First-principles data

Crystal  Space group  Case  Functional  Remark  Calculated energy gap [eV]  expt.
rutile NiF<sub>2</sub>  P4<sub>2</sub>/mnm  -  r²SCAN  -  3.0  band gap = 9.0 eV
ThCr2Si2-type LaCo2P2  I4/mmm  spins ferromagnetic  WC  -  0.0  LaCo2P2 (I4/mmm): band gap = 0 eV (a metal, no gap)
Cs<sub>2</sub>SnGeCl<sub>6</sub>  Pm  -  LDA  -  3.0  -
In<sub>4</sub>Te<sub>2</sub>SeS  P3m1  -  PBE+D3(BJ)  doubtful: the gap is so narrow that the bands may be crossed or inverted  0.1  -
RbNaLi<sub>2</sub>O<sub>2</sub>  Pmn2<sub>1</sub>  uniaxial [001] strain of +2.4%  GGA-PBEsol  -  1.6  -
2H-SiC  P6<sub>3</sub>mc  uniaxial [11-20] strain of -1%  PBE0@PBE  -  3.7  unstrained SiC (2H, P63mc): band gap = 3.3 eV (298 K, indirect, approximate)
HgZnTe<sub>2</sub>  P3m1  lattice parameters set to CdZnTe<sub>2</sub> values  LDA  -  0.0  -
SbBiSe2Te  R3m  -  SCAN  -  0.2  SbBiSe2Te (phase not stated): band gap = 0.3 eV (single crystal, approximate, bulk gap of topological insulator)
ZrSnSe4  P2/m  -  r²SCAN  -  0.0  -
AgPtCu<sub>2</sub>Al<sub>8</sub>  C222  -  GGA-PBE  -  0.0  -
Li<sub>2</sub>TaNbO<sub>6</sub>  Cm  -  HSE06@PBE  -  4.7  -
Ba<sub>2</sub>Fe<sub>4</sub>S<sub>3</sub>Se<sub>3</sub>  Amm2  [010]–[001] shear strain: +4.5%  r²SCAN  doubtful  0.0  -
InNbSe2Te2  P-6m2, no. 187  -  LDA+SOC  -  0.0  -
Co<sub>3</sub>Ni<sub>3</sub>Cd<sub>2</sub>C<sub>2</sub>  P4mm  -  TPSS  -  0.0  -
Sn<sub>2</sub>SSe  Amm2  -  r²SCAN  -  0.4  -
LiInO<sub>2</sub>  P-6m2  -  GW (G0W0 from PBE)  -  1.5  LiInO2 (tetragonal, I41/amd): band gap = 4.0 eV (powder, UV-vis diffuse reflectance)
GeBi2Sb2Te7  P3m1  -  HSEsol  doubtful: the step to a band edge, which was taken from another method's bands, may not hold here  0.5  -
Na<sub>2</sub>SnWO<sub>6</sub>  R-3  -  HSE06@PBE  -  4.7  -
Fe2Co3Ni3  P4mm  -  SCAN  -  0.0  -
B1 BaO  -  -  HSE06@PBE  -  3.6  band gap = 3.98 eV (NaCl structure, 2 K, direct, at X)
B2 NiAl  Pm-3m  -  r²SCAN  -  0.0  band gap = 0 eV (CsCl structure, metallic, no gap)
CdZnSe<sub>2</sub>  R3m  biaxially strained by +2% in the (0001) plane, cell otherwise fixed  PBE+D3(BJ)  -  0.7  unstrained CdZnSe2 (alloy, F-43m): band gap = 2.1 eV (experimental value quoted from Adachi's 2009 compilation)
SnSi<sub>3</sub>O<sub>8</sub>  C2/m  -  GW (G0W0 from PBE)  -  5.9  -
CuGaAsBr  I2<sub>1</sub>2<sub>1</sub>2<sub>1</sub>  uniaxial [100] strain of -2.25%  GLLB-SC  -  0.7  -